Calculated properties

According to DFT-r2SCAN, LiTi<sub>2</sub>O<sub>4</sub> spinel has a density ρ of 3.75 g/cm3, a decomposition energy (negative if stable) of -11 meV/atom, a cohesive energy of the solid of 6.29 eV atom⁻¹ and a DOS at the Fermi level of 0.28 per eV per atom. At the DFT-r2SCAN level, Ti2Ta3B6 (Cmmm) shows a V/N of 10 Å³ per atom. According to DFT-r2SCAN, Sc<sub>3</sub>InO (Pm-3m, cubic) has an electrical resistivity of a square nanowire 8 nm wide at 300 K (r2SCAN, with any SOC correction) of 50.6 uOhm cm, an electron Drude lifetime τ<sub>D</sub> at T = 300 K from r2SCAN, with spin–orbit correction if any of 12.5 fs, a phonon-limited resistivity at 77 K from the Ziman formula (r2SCAN, including any spin-orbit correction) of 3.16 uOhm cm, a bare plasma frequency from the r2SCAN functional, after any correction for spin-orbit effects of 3.44 eV, a phonon-limited (1/ρ)(dρ/dT) at T = 300 K of 0.399 % per K and a r2SCAN electrical resistivity anisotropy ratio (max/min, including any SOC correction) of 1.00. At the DFT-r2SCAN level, SrRu2O6 (P-31m) shows a shear modulus of 43 GPa and an E of 113 GPa. According to isotropic Eliashberg theory in PBEsol, shandite-type Rh<sub>3</sub>In<sub>2</sub>S<sub>2</sub> has a superconducting critical temperature T<sub>c</sub> from the isotropic Eliashberg equations of 0.6 K. At the r2SCAN+rVV10 level, Y<sub>2</sub>MoRu<sub>3</sub> (P6<sub>3</sub>/mmc, hexagonal) shows a shear modulus of 34 GPa and an E of 96 GPa. At the r2SCAN with the gap of HSE06, with independent particles level, Ba<sub>3</sub>SiO<sub>5</sub> (I4/mcm, tetragonal) shows a largest principal refractive index in the long-wavelength limit of 1.85 and an oscillator energy in the single-oscillator model of refractive index dispersion of 10.7 eV. At the DFT-r2SCAN level, La2Y2Rh3 (C2/m) shows a V/N of 25 Å³ per atom. At the DFT-r2SCAN level, Sc<sub>3</sub>Mg<sub>2</sub>Pd<sub>3</sub> (P6<sub>3</sub>/mcm, hexagonal) shows an electrical resistivity due to phonon scattering at 300 K in the direction of highest conductivity (r²SCAN plus any spin-orbit coupling correction) of 60.68 uOhm cm. According to DFT-r2SCAN, Zr3SbN (Cmcm) has a density ρ of 7.46 g/cm3, a decomposition energy (negative if stable) of 5 meV/atom, a cohesive energy of the solid of 6.10 eV atom⁻¹ and a DOS at the Fermi level of 0.40 per eV per atom. According to the bands' velocities (r2SCAN, with PBEsol's spin-orbit correction), AuCu3-type YSn<sub>3</sub> (Pm-3m, cubic) has a bare plasma frequency from the r2SCAN functional, after any correction for spin-orbit effects of 7.20 eV. Experimentally, Mn5Ge3 (P63/mcm) has an ordered moment of 2.6 μB (hexagonal D8_8 Mn5Si3-type, for Mn, magnetometry) and a saturation magnetisation of 1.343 T (bulk material). According to DFT-r2SCAN, Mn5Ge3 (P63/mcm) has a maximum magnetic moment on an individual atom of 3.45 μB, a magnetic polarization J of 1.60 T, an absolute value of the spin polarization at E<sub>F</sub> of 8 % and a ferromagnetic stabilization energy relative to the lowest competing magnetic order of 14 meV per magnetic atom. At the HSE06, of the electrons alone, at long wavelengths level, pyrochlore Lu<sub>2</sub>Ti<sub>2</sub>O<sub>7</sub> shows an optical anisotropy Δn of 0.000 and a n of 2.214. In the lab, ZnGa2O4 (Fd-3m) shows an electronic permittivity of 3.78 (single crystal, infrared ellipsometry). At the r2SCANh level, spinel ZnGa<sub>2</sub>O<sub>4</sub> (Fd-3m, cubic) shows an ion-clamped dielectric constant of 3.67, a frequency of the lowest Γ-point optical mode of 136 cm⁻¹ and a maximum phonon frequency ω<sub>max</sub> at Γ (with NAC) of 725 cm⁻¹. At the DFT-r2SCAN level, PtAs (Cmc21) (no spin) shows an E<sub>form</sub> of -0.2 eV atom⁻¹. According to HSE06, on the structure from r2SCAN+U, ZnCo<sub>3</sub>Fe<sub>8</sub>O<sub>16</sub> (P-4m2, tetragonal) has an ion-clamped dielectric constant of 5.02. At the DFT-r2SCAN level, the (310) surface plane of TiFe<sub>7</sub> (Im-3m, cubic) shows a γ<sub>surf</sub> of 2.4 J m⁻². At the DFT-PBEsol level, spinel Ni<sub>2</sub>GeO<sub>4</sub> (temperature: 300, grain: 50) (remark: without scattering by spins) shows a phonon thermal conductivity κ<sub>ph</sub> in the best heat-conducting direction at 300 K (Boltzmann transport, PBEsol functional) of 31.29 W/mK, a κ<sub>l</sub>,avg (300 K, isotopically pure, BTE, PBEsol) of 32.20 W/mK, an a-axis lattice thermal conductivity at 300 K (BTE, PBEsol) of 31.29 W/mK, a κ<sub>L</sub> along b at 300 K (BTE, PBEsol) of 31.29 W/mK and a c-axis lattice thermal conductivity at 300 K (BTE, PBEsol) of 31.29 W/mK. According to Boltzmann equation in r2SCAN+U, with O's mass set to 4, BaSrNiWO6 (F-43m) (temperature: 300, mass of: O, mass: 4.0) (remark: without scattering by spins) has an average lattice thermal conductivity at 300 K (BTE, r2SCAN+U) with the atomic mass of one element changed of 3.97 W/mK, a lattice thermal conductivity along the most conductive direction at 300 K from the Boltzmann transport equation (r2SCAN+U, atomic mass of one element changed) of 3.97 W/mK, a r2SCAN+U BTE phonon thermal conductivity κ<sub>ph</sub> in the direction of poorest heat conduction at 300 K, with one element's atomic mass changed of 3.97 W/mK, a κ<sub>L</sub>,max/κ<sub>L</sub>,min at 300 K with the mass of one element modified (r²SCAN+U, BTE) of 1.00, a r2SCAN+U BTE mean phonon thermal conductivity κ<sub>ph</sub> at 300 K with no isotope disorder and the mass of one element substituted of 3.99 W/mK and a lattice thermal conductivity along the a axis at 300 K from the Boltzmann transport equation using r²SCAN+U, with the mass of one element altered of 3.97 W/mK. According to a model fitted to full electron-phonon transport (PBEsol, on bands fitted to HSE06's, with spin-orbit coupling), Ag<sub>2</sub>S<sub>3</sub> (Fdd2, orthorhombic) has a peak thermoelectric power factor for electron doping of 5.7 μW/(cm K²). According to DFT-r2SCAN, CoTa2O6 (P42/mnm) has a maximum magnetic moment on an individual atom of 2.57 μB, a magnetic polarization J of 0.00 T and a ferromagnetic stabilization energy relative to the lowest competing magnetic order of -4 meV per magnetic atom. According to DFT-r2SCAN, SrGa<sub>12</sub>O<sub>19</sub> (P6<sub>3</sub>mc, hexagonal) has a shear modulus of 83 GPa and an E of 217 GPa. According to DFT-r2SCAN, Zr3Fe8Sn (R3m) has a calculated band gap of 0.0 eV. At the DFT-r2SCAN level, Tm3InC (Pm-3m) shows a density ρ of 9.45 g/cm3, a decomposition energy (negative if stable) of -168 meV/atom and a DOS at the Fermi level of 0.07 per eV per atom.